Simulation summary

When ordered HfS1.2Se0.8 (space group Cm, #8) (-3% (001) biaxial strain) is calculated with PBE+D3(BJ) (remark: doubtful), the energy relative to the unstrained cell is 21.84 meV/atom.
We ran r2SCAN on K2HfF6 (potassium hexafluorohafnate) (space group Fm-3m, #225) (remark: doubtful) and found that its lattice constant a is 8.459 Å.
We ran PW91 on OsSbSe (space group P21/c) (+2.4% biaxial strain in the (001) plane) (remark: doubtful) and found that its mean electron mass is 0.61 m_e.
When Co2NiSi6 (space group I4/mmm, #139) (-2% (001) biaxial strain) is calculated with GFN1-xTB (tight binding), the energy relative to the unstrained cell is 4.207 meV/atom and the mean in-plane stress, positive in tension is -2.172 GPa.
We ran r2SCAN on MgZn3SSe3 (space group Pm) (-2% biaxial strain in the (001) plane) and found that its mean electron mass is 0.16 m_e.
We ran r2SCAN on Fe3Ni3AlSb (space group Amm2, #38) and found that its net moment is 1.02 μB/atom.
We ran PBE on beta-NiZn (space group Pm-3m, #221) and found that its density of states within about 0.2 eV of the Fermi level is 0.599 states/eV per atom and its mean Fermi velocity is 4.432 10⁵ m/s.
We ran PET-OMat-S (machine-learned potential) on Hf2ZrTiO8 (space group P-42m, #111) and found that its lowest optical phonon at the zone centre (negative if imaginary) is 92.03 cm⁻¹.
When MoFeCuZn (space group P4mm, #99) is calculated with WC, the net moment is 0.59 μB/atom.
We ran r2SCAN on Mg2ZnO3 (space group P-3m1) (-3.6% uniaxial strain along [0001], other dimensions held) and found that its calculated smallest direct gap is 4.317 eV.
We ran MACE-MPA-0 (machine-learned potential) on ScMn4Al8 (space group I4/mmm, #139) (+1% strain applied along the [100] axis) and found that its volume is 14.7 Å³/atom. In experiments on unstrained ScMn4Al8 (I4/mmm), the volume is 14.99 Å³/atom (diffraction).
We ran LDA on Au3Cu3Sn2 (space group Amm2, #38) (+4.5% strain applied along the [100] axis) and found that its density of states within about 0.2 eV of the Fermi level is 0.271 states/eV per atom.
When ordered Hf0.5Ti0.5O2 (space group C2/m, #12) (ordered, space group C2/m, 75% unlike pairs) is calculated with mBJ, the calculated band gap is 3.72 eV. When Hf0.5Ti0.5O2 (orthorhombic, Pbcn) is measured, the optical gap is 3.42 eV (film, as deposited, indirect allowed transition, XPS Hf:Ti 0.48:0.52, optical absorption).
We ran r2SCAN on TaNbP2 (space group Imm2) and found that its lattice constant a is 3.323 Å, its lattice constant b is 3.336 Å, its lattice constant c is 11.43 Å, its density is 8.800 g/cm³, its mean distance to the nearest neighbour is 2.531 Å and its shortest distance from P to its first shell of neighbours is 2.529 Å.
We ran PBE on kieserite-type H2CoSeO5 (-2% (001) biaxial strain) and found that its longest distance from H to its first shell of neighbours is 1.003 Å and its strain normal to the (001) plane is 1.379 %.
When tetragonal zinc fluoride (-1.5% strain applied along the [001] axis) is calculated with PBE, the lowest optical phonon at the zone centre (negative if imaginary) is 66.59 cm⁻¹, the mean electronic relative permittivity is 2.534, the long-wavelength refractive index (mean over directions) is 1.592 and the birefringence (extraordinary less ordinary index) is 0.031. In experiments on unstrained ZnF2 (rutile, P42/mnm), the refractive index is 1.497 (single crystal).
We ran LDA on CuScO2 (copper scandium oxide) (space group P4/mmm, #123) and found that its density of states within about 0.2 eV of the Fermi level is 0.288 states/eV per atom and its mean Fermi velocity is 5.506 10⁵ m/s.
We ran RPBE on α-quartz silica (space group P3221, #154) (remark: doubtful: it includes the strain energy of another functional's geometry) and found that its energy relative to the anatase structure is -302.1 meV/atom.
When Y2O3 (yttria) (space group R-3c, #167) is calculated with WC, the mean electron mass is 0.48 m_e.
When wurtzite lithium bromide (-3% strain applied along the [1-100] axis) is calculated with B3PW91, the calculated smallest direct gap is 6.621 eV. In the lab, unstrained LiBr (Fm-3m) shows a band gap of 7.6 eV.
When B2 PdLi is calculated with PET-OMAD-S (machine-learned potential), the volume is 12.7 Å³/atom. In the lab, it shows a volume of 13.19 Å³/atom (diffraction).
We ran PBE+D3(BJ) on wurtzite AlN (space group P63mc) and found that its hole mass (harmonic mean over directions) is 0.652 m_e.
We ran PBEsol on a sheet of ZrSnSe2Te2 (+4.8% uniaxial strain along a shortest lattice vector) and found that its work function is 5.52 eV.
When Pd2Se3S (space group P21) (+1.5% biaxial strain in the (001) plane) is calculated with rev-vdW-DF2 (remark: doubtful), the energy relative to the unstrained cell is 3.523 meV/atom.